First-principles data

At the B1WC level, zinc germanium phosphide in Aem2, no. 39 shows a calculated minimum vertical band gap of 1.089 eV. In the lab, ZnGeP2 (chalcopyrite, I-42d) shows a smallest direct gap of 2.37 eV (298 K).
At the PBEsol level, Ge$_2$SnS$_3$ in Pmmn, no. 59 shows a V/N of 21.1 Å3/atom.
According to HSEsol, germanium carbide in P6$_3$/mmc, no. 194 (-2.4% uniaxial strain along [0001]) has a calculated minimum vertical band gap of 0.974 eV.
At the SCAN level, KAgO$_2$ in Pmmm, no. 47 (-3% biaxial strain in the (001) plane) (remark: doubtful) shows an orientationally averaged effective hole mass (harmonic average) of 1.675 m_e.
According to r2SCAN, Pb2SnS3 in Pmmn (+1% biaxial strain in the (001) plane) has a strain energy per atom of 2.049 meV/atom and an average of the two in-plane principal stresses (tension taken as positive) of 1.284 GPa.
At the PET-OMat-S (machine-learned potential) level, SrFeBi2O6 in R3 (remark: without LO-TO splitting) shows a highest phonon wavenumber at q = 0 (without LO–TO splitting) of 496 cm⁻¹.
At the PBEsol+U level, AgAlS2 in R-3m shows a calculated minimum vertical band gap of 2.199 eV. In experiments on AgAlS2 (I-42d), the band gap is 3.13 eV (single crystal, room-temperature gap).
According to PET-MAD-S 1.6 (machine-learned potential), Ga$_5$AlN$_2$Sb$_4$ in C2, no. 5 has a compression modulus of 71 GPa.
At the PBEsol level, Pt$_3$GeS$_4$ in Pmm2, no. 25 shows a lowest ω$_{opt}$(Γ) (< 0 if imaginary) of -25.68 cm⁻¹.
At the HSE06 level, Ag$_7$Cu in I4/mmm, no. 139 shows a compression modulus of 91 GPa.
According to mBEEF, KAuCdTe$_2$ in P2/c, no. 13 (remark: doubtful: it relaxed to a cell whose proportions differ from the given one's by over 8%) has an orientationally averaged effective hole mass (harmonic average) of 0.652 m_e.
At the r2SCAN level, Sr$_4$Sn$_3$Si in Pmm2, no. 25 shows a ρ of 4.598 g cm⁻³, a mean nearest-neighbor separation of 3.126 Å, a unit-cell parameter a of 4.429 Å, a lattice constant b of 5.035 Å, a c-axis lattice parameter of 11.90 Å and an average Sn-site bond length (2 nearest neighbors) of 2.877 Å.
At the PBEsol level, SrPb3Po4 in Pm-3m shows an elastic modulus C$_{44}$ of 11.53 GPa, a VRH Poisson's ratio of 0.261, a longitudinal sound speed in the polycrystalline material of 2.801 km s⁻¹, an isotropic aggregate V$_S$ of 1.593 km s⁻¹ and a θ$_D$^el of 159.2 K.
At the r2SCAN+D3(BJ) level, C7H7Cl2CuN7 in P-1 (at 3 GPa) shows a largest local magnetic moment (spin contribution) of 0.594 μ_B.
At the r2SCAN level, Pb$_2$Y$_2$ZnW$_2$O$_{12}$ in R$\bar{3}$, no. 148 (+0.5% biaxial strain in the (0001) plane) shows an orientationally averaged effective hole mass (harmonic average) of 0.986 m_e, a strain energy per atom of 0.512 meV/atom and an average of the two in-plane principal stresses (tension taken as positive) of 1.477 GPa.
According to LDA, C$_8$H$_4$N$_2$S$_2$ in P2$_1$/c, no. 14 (at 4 GPa) (remark: doubtful) has an electron effective mass of 3.94 m_e.
According to PBEsol, BaAgZn6 in P4/mmm has a calculated band gap of 0.00 eV.
According to HSE06, ZrNb3Se8 in R-3m (-2.4% biaxial strain in the (0001) plane) has a DOS within ~0.4 eV of E$_F$ of 0.345 states/eV per atom.
At the PBEsol level, H8Zn3P2O12 in P21/c shows a θ$_D$^el of 513.4 K.
At the PBEsol level, TaNb$_2$Mo$_3$ in I4/mmm, no. 139 (I4/mmm order with 67% unlike pairs) shows a longitudinal sound speed in the polycrystalline material of 5.628 km s⁻¹, an isotropic aggregate V$_S$ of 2.782 km s⁻¹ and a θ$_D$^el of 366.7 K.
According to PET-OMat-S (machine-learned potential), CsMg3ZnPAs2 in Pmm2 has a formation energy of -0.59 eV/atom.
According to HISS, carbon dioxide in Pbcn, no. 60 (at 6 GPa) has a calculated band gap of 9.82 eV.
At the BLYP level, rutile-type palladium(II) fluoride shows a DOS within ~0.2 eV of E$_F$ of 0.810 states/eV per atom.
According to PBEsol, Ag3SnF7 in R3m has an optical transition energy (median) of 7.035 eV.
According to r2SCAN, Ba$_2$BiTaO$_6$ in C2/m, no. 12 has an electron effective mass of 0.50 m_e.
At the HISS level, Zr$_3$NbFe$_2$ in P4/mmm, no. 123 shows a V/N of 17.5 Å3/atom.
At the PBEsol level, Ru7Ni3 in P-6m2 shows a DOS within ~0.2 eV of E$_F$ of 1.079 states/eV per atom.
At the PET-OMAD-S (machine-learned potential) level, Ta$_5$AgIn$_4$ in P4/mmm, no. 123 (at 8 GPa) shows a V/N of 17.6 Å3/atom.
According to PBEsol+DMFT, MgFeO$_2$ in Pmmm, no. 47 has a largest long-lived d-shell local moment in the paramagnetic state of 3.834 μ_B and a largest unscreened (instantaneous) d-shell local moment of 3.855 μ_B.
According to HSE06, GdCuSTe in R$\bar{3}$m, no. 166 (+1% uniaxial strain along [0001], other dimensions held) has a calculated band gap of 1.73 eV.
According to HSE06, Tl$_2$PbSe$_3$ in C2/m, no. 12 has a calculated band gap of 0.00 eV.
According to PBEsol, Ti$_2$NbCu$_{12}$ in I4/m, no. 87 (at 15 GPa) has a DOS within ~0.4 eV of E$_F$ of 0.528 states/eV per atom.